{"formula": "Li", "sg": "Im-3m", "case": "-1.2% uniaxial strain along [001]", "xc": "PBEsol", "density of states within about 0.2 eV of the Fermi level [states/eV per atom]": 0.482, "mean Fermi velocity [10⁵ m/s]": 8.363, "Drude plasma energy (mean over directions) [eV]": 6.716, "Drude plasma energy (in the basal plane) [eV]": 6.708, "Drude plasma energy (along c) [eV]": 6.730, "resistivity times mean free path, ρλ (mean over directions) [10⁻¹⁶ Ω m²]": 9.420, "measured": "unstrained Li (Im-3m): plasma energy 6.4 eV (by fitting optical data), plasma energy 6.4 eV (Drude fit to optical data)"}
{"formula": "NbPt₃", "sg": "Pm-3m", "case": "keeping the NbCo₃ lattice", "xc": "N12", "density of states within about 0.2 eV of the Fermi level [states/eV per atom]": 0.966, "mean Fermi velocity [10⁵ m/s]": 3.516}